First-principles data

[PET-OMat-S (machine-learned potential)] FeNi2Zn in Pmmm: formation energy from the elements = -0.1 eV atom⁻¹
[HSE06@PBE] RbLiF2 in C2/c, uniaxial [100] strain of +2.4%, laterally clamped: calculated direct band gap = 8.514 eV
[DFT-PBE] TiVO4 in Imm2: formation energy from the elements = -2.7 eV atom⁻¹
[hybrid DFT (HSE06)] InGaO3 in Pnma: calculated VBM–CBM gap = 3.4 eV [experiment: InGaO3 (β-Ga2O3 type, C2/m): band gap = 3.3 eV (approximate)]
[PBE0@PBE] Ca2SnZrO6 in Fm-3m, at 5 GPa: calculated direct band gap = 6.413 eV
[DFT (LDA)] rock-salt YP in Fm-3m: mean atomic volume = 21 Å³ per atom [experiment: volume = 22.57 Å³/atom (diffraction)]
[DFT (r2SCAN)] MgMnSe2 in P-4m2, at 0.5 GPa: highest spin moment of any atom = 4.264 μB
[rev-vdW-DF2] Zn2STe in P-4m2, under biaxial strain of -2.25% in the (110) plane: conduction-band effective mass = 0.10 m0
[DFT (r2SCAN)] SrYCoO4 in Cmcm, Amm2-ordered, unlike-pair fraction 78%: highest spin moment of any atom = 0.000 μB
[PBE0@PBE] YInAlN3 in I4mm, at 7.5 GPa: calculated VBM–CBM gap = 2.9 eV
[DFT-PBE] PtNiSi2 in Pmc21, under biaxial strain of +1.6% in the (010) plane (remark: doubtful: the average over energy may be far from the value at the Fermi level itself, and can even change the other way): DOS near E_F (about ±0.4 eV) = 0.283 states/eV per atom
[DFT-PBE] W2SiC in P4/mmm: compression modulus = 244 GPa
[rSCAN] beta-silicon nitride in P63/m, initial space group P63/m (remark: doubtful: it includes the strain energy of another functional's geometry): energy per atom referenced to the P31c structure = -3.41 meV/atom
[DFT-PBEsol] TiPtNi2Si4 in Pm, ε_[001] = +0.75%, uniaxial: DOS near E_F (about ±0.2 eV) = 0.498 states/eV per atom, strain energy = 0.316 meV/atom, axial stress under uniaxial loading (tensile positive) = 1.022 GPa
[DFT (r2SCAN)] Al4PAs2Sb in P3m1: softest optical mode frequency at q = 0 (negative if unstable) = 48.68 cm^-1
[PET-MAD-S 1.6+D3(BJ) (machine-learned potential)] indium(III) iodide (InI3) in P21/c, +3% (001) biaxial strain, out-of-plane dimension fixed: strain energy = 4.139 meV/atom, direction-averaged in-plane stress σ_ip (positive for tension) = 0.459 GPa
[DFT-PBEsol] W4N3 in I4/mmm, using the Nb4N3 cell parameters: DOS near E_F (about ±0.2 eV) = 0.850 states/eV per atom
[GFN1-xTB (tight binding)] TiSi6C7 in R3m, under biaxial strain of -0.75% in the (0001) plane: harmonic mean of the directional hole effective masses = 1.394 m0
[DFT (r2SCAN)] anatase-type stannic oxide: energy per atom referenced to the Fddd structure = -425.4 meV/atom
[DFT-PBE] monoclinic lithium metazirconate in C2/c, under biaxial strain of -3% in the (001) plane: a-axis length = 5.283 Å, unit-cell edge length b = 8.804 Å, unit-cell edge length c = 5.451 Å, density ρ = 4.293 g/cc, mean nearest-neighbour (NN) spacing = 2.068 Å, shortest Li nearest-neighbour distance = 2.049 Å [experiment: Li2ZrO3 (C2/c): a = 5.422, b = 9.022, c = 5.419 Å (neutron powder diffraction, on the paper's own axes); unstrained Li2ZrO3 (C2/c): density = 4.15 g/cm³]
[GFN1-xTB (tight binding)] Ge3C2 in Imm2: DOS near E_F (about ±0.2 eV) = 0.125 states/eV per atom
[DFT-PBE] Pb2SnTiO6 in Amm2: density ρ = 8.091 g/cc, mean nearest-neighbour (NN) spacing = 2.051 Å, a-axis length = 3.999 Å, unit-cell edge length b = 7.999 Å, unit-cell edge length c = 8.687 Å, mean distance d_avg of the 5 nearest atoms from the Sn site = 2.057 Å
[PET-OMAD-S (machine-learned potential)] C54 TiSi2 in Fddd, -1.2% uniaxial strain along [100]: mean atomic volume = 14 Å³ per atom [experiment: unstrained TiSi2 (Fddd): volume = 14.14 Å³/atom (diffraction)]
[DFT (LDA)] LiAu2 in P-3m1, under biaxial strain of +2.4% in the (0001) plane: DOS near E_F (about ±0.2 eV) = 0.254 states/eV per atom, ⟨v_F⟩ = 11.64 10⁵ m/s
[DFT (r2SCAN)] platinum diselenide (PtSe2), two-dimensional crystal: conduction-band effective mass = 0.29 m0
[MACE-MPA-0 (machine-learned potential)] MgZnSi2As4 in I-4, ε_[110] = -2.4%, uniaxial: strain energy = 3.056 meV/atom, axial stress under uniaxial loading (tensile positive) = -1.768 GPa
[DFT (LDA)] Cd2SeTe in P3m1, at 2 GPa: a-axis length = 4.343 Å, unit-cell edge length c = 7.126 Å, density ρ = 6.154 g/cc, mean nearest-neighbour (NN) spacing = 2.623 Å, shortest Te nearest-neighbour distance = 2.716 Å, maximum first-shell bond length around tellurium = 2.750 Å
[DFT-PBEsol] B1 calcium telluride, ε_[001] = +2%, uniaxial: density ρ = 4.389 g/cc, mean nearest-neighbour (NN) spacing = 3.142 Å, shortest Ca nearest-neighbour distance = 3.142 Å, maximum first-shell bond length around calcium = 3.213 Å, mean lateral strain ε_lat = -0.251 % [experiment: unstrained CaTe (B1, Fm-3m): density = 4.33 g/cm³]
[DFT-PBEsol] ZnHgS2 in R-3m: DOS near E_F (about ±0.2 eV) = 0.308 states/eV per atom, ⟨v_F⟩ = 4.602 10⁵ m/s
[EAM (force field)] Fe6PtNi in P4/mmm (remark: doubtful: it relaxed to a cell whose proportions differ from the given one's by over 8%): mean atomic volume = 12 Å³ per atom
[DFT-PBEsol] FeF2 in P42/mnm, -1% uniaxial strain along [110] (remark: not the ground state): mean lateral strain ε_lat = 0.397 %
[DFT-PBE] TaSi4C5 in P3m1: DOS near E_F (about ±0.2 eV) = 0.223 states/eV per atom